{"formula": "In₄SiGe₃O₁₄", "sg": "R3̄m", "xc": "SevenNet-0+D3(BJ) (machine-learned potential)", "arithmetic mean of the Voigt and Reuss shear moduli [GPa]": 81.92, "VRH-averaged elastic modulus E [GPa]": 217.9, "maximum zone-centre vibrational frequency of the computational cell [cm^-1]": 808.6, "polycrystalline Poisson's ratio ν (Hill average)": 0.330, "polycrystalline longitudinal sound velocity [km/s]": 6.951, "polycrystalline transverse sound velocity [km/s]": 3.504}
{"formula": "SnSi₃CGe₃", "sg": "Pmm2", "case": "Ga replacing Sn (Ga(Sn)), 1-in-4 replacement", "xc": "PBEsol", "electronic density of states near the Fermi level (within about 0.4 eV) [states/eV per atom]": 0.153}
{"formula": "Al2PAs", "sg": "P3m1", "case": "(11-20) surface, 7.9 Å film", "xc": "r²SCAN", "VBM depth below vacuum [eV]": 5.94}
{"formula": "BaSr4O5", "sg": "Immm", "xc": "rigid-ion Morse (force field)", "bulk modulus [GPa]": 71}
{"formula": "SnPtSe₃S", "case": "ultrathin sheet", "xc": "PET-OMAD-S (machine-learned potential)", "alloy formation energy referenced to the corresponding SnPtS₄ and SnPtSe₄ sheets [meV per atom]": 8.905}
{"formula": "TaSiC₂", "sg": "P3m1", "case": "Ga replacing Si (Ga(Si)) (site 3 of 3), 1-in-9 replacement", "xc": "PET-MAD-S 1.6 (machine-learned potential)", "substitution energy E_sub [eV]": 0.77}
{"formula": "Al3BP4", "sg": "Cm", "case": "neutral B vacancy, 32-atom cell", "xc": "PBE", "remark": "doubtful: the moment doesn't fit the electron count, so bands are partly filled on this k-mesh", "total magnetization of the cell [Bohr magnetons]": 0.830, "largest local magnetic moment (spin contribution) [Bohr magnetons]": 0.127}
{"formula": "TiSi₂", "case": "(010) surface slab, approximately 8 Å thick", "xc": "LDA", "cell parameter a [angstrom]": 4.737, "b [angstrom]": 4.843, "mean nearest-neighbour (NN) spacing [angstrom]": 2.479, "separation of the outermost nuclei along the surface normal [angstrom]": 7.040}
{"formula": "rhombohedral Sb(0001)", "case": "11.0 Å thick film", "xc": "PBE", "remark": "doubtful: it includes the strain energy of another functional's geometry", "surface energy [J/m^2]": 0.11}
{"formula": "MnP-type CrP", "sg": "Pnma", "case": "Mn substituting for Cr, 1 in 16", "xc": "PBEsol", "substitution energy E_sub [eV]": -0.08}
{"formula": "C15b Laves phase MgCu₄Sn", "case": "neutral H interstitial defect (Hᵢ), simulation box of 24 atoms", "xc": "LDA", "electronic density of states near the Fermi level (within about 0.4 eV) [states/eV per atom]": 0.161}
{"formula": "β-Ge₃N₄(0001)", "case": "7.8 Å thick film", "xc": "PBE+D3", "electron affinity [eV]": 5.30}
{"formula": "chalcopyrite CuGaSe2", "sg": "I-42d", "case": "(110) surface, 4.0 Å film", "xc": "PET-OMAD-S (machine-learned potential)", "surface energy [J/m^2]": 0.35}
{"formula": "ZrTiInC", "sg": "P6̄m2", "case": "neutral interstitial Ti (Tiᵢ), 32-atom cell, μ_i = μ_i(pure element)", "xc": "PBE", "remark": "doubtful: it includes the strain energy of another functional's geometry", "formation enthalpy [eV]": 4.87}
{"formula": "LaYO₃", "sg": "R32", "xc": "SevenNet-l3i5 (machine-learned potential)", "volume [Å3/atom]": 16.3}
{"formula": "InGaS2", "sg": "Pmn21", "case": "(100) surface, 7.5 Å film", "xc": "PBEsol", "remark": "doubtful", "mean nearest-neighbour (NN) spacing [angstrom]": 2.333, "smallest interatomic separation [angstrom]": 2.224}
{"formula": "modified-fluorite RuO₂", "experiment": "RuO2 (tetragonal, P42/mnm): formation enthalpy -305 kJ/mol (298 K)", "xc": "AM05", "remark": "doubtful: it includes the strain energy of another functional's geometry", "formation energy from the elements [eV per atom]": -1.07}
{"formula": "Ga2PAs", "sg": "C2/m", "experiment": "Ga2PAs (alloy, F-43m): band gap 2.0 eV (300 K)", "xc": "PBE+D3(BJ)", "calculated energy gap [eV]": 0.43}
{"formula": "Pb₄SnSe₅(010)", "sg": "R3̄m", "case": "4.3 Å thick film", "xc": "PBEsol", "VBM depth below vacuum [eV]": 4.67}
{"formula": "GdPd₂P₂(100)", "sg": "I4/mmm", "case": "6.2 Å thick film", "xc": "PBE", "largest local magnetic moment (spin contribution) [Bohr magnetons]": 6.931}
{"formula": "BaZn2P2", "sg": "I4/mmm", "xc": "revPBE", "remark": "doubtful", "electronic density of states near the Fermi level (within about 0.2 eV) [states/eV per atom]": 0.034}
{"formula": "B₁₂GeC₂", "sg": "Cm", "xc": "MACE-MPA-0 (machine-learned potential)", "formation energy from the elements [eV per atom]": -0.01}
{"formula": "LiMg₂(101̄0)", "sg": "P3̄m1", "case": "5.5 Å thick film", "xc": "PBE", "remark": "doubtful: it includes the strain energy of another functional's geometry", "surface energy [J/m^2]": 0.69}
{"formula": "hexagonal La₂O₂S", "sg": "P3̄m1", "experiment": "formation enthalpy -1724 kJ/mol, or -3.573 eV/atom (powder, average of compiled experimental values)", "xc": "PBEsol", "formation energy from the elements [eV per atom]": -3.21}
{"formula": "ZnTiO₃", "sg": "Pna2₁", "experiment": "ZnTiO3 (R-3): formation enthalpy -309.1 kcal/mol (298 K)", "xc": "r²SCAN", "formation energy from the elements [eV per atom]": -2.59}
{"formula": "Ca", "case": "(110) surface slab, ≈14 Å thick, Ca → Mg substitution at the outermost Ca sites", "xc": "PBEsol", "workfunction [eV]": 3.37}
{"formula": "CaHgGeSb₂", "sg": "P6̄m2", "case": "Na replacing Ca (Na(Ca)), 1-in-6 replacement", "xc": "r²SCAN", "cell parameter a [angstrom]": 4.540, "lattice parameter c [angstrom]": 17.23, "mean distance between the dopant and its 12 nearest neighbours [angstrom]": 3.634, "atomic volume change ΔΩ/Ω_0 [%]": 0.103}
{"formula": "2H delafossite AgCoO₂", "case": "Mg replacing Co (Mg(Co)), 1-in-8 replacement", "xc": "PBEsol", "total magnetization of the cell [Bohr magnetons]": 0.999, "largest local magnetic moment (spin contribution) [Bohr magnetons]": 0.229}
{"formula": "In₇PAs₆", "sg": "R3", "case": "Pb replacing In (Pb(In)) (site 1 of 3), 1-in-14 replacement", "xc": "vdW-DF-cx", "calculated gap between the highest occupied and lowest unoccupied levels [eV]": 0.000}
{"formula": "Zr₂Ge₂PCl", "sg": "P4mm", "case": "neutral Cl antisite on the Ge site (Cl(Ge)), simulation box of 24 atoms", "xc": "LDA", "electronic density of states near the Fermi level (within about 0.4 eV) [states/eV per atom]": 0.367}
{"formula": "Bi4SeS", "sg": "P-3m1", "xc": "PBE+D3(BJ)", "electronic density of states near the Fermi level (within about 0.4 eV) [states/eV per atom]": 0.422}
{"formula": "MnP-type PtGe(010)", "case": "5.5 Å thick film", "xc": "MACE-MPA-0 (machine-learned potential)", "surface energy [J/m^2]": 1.03}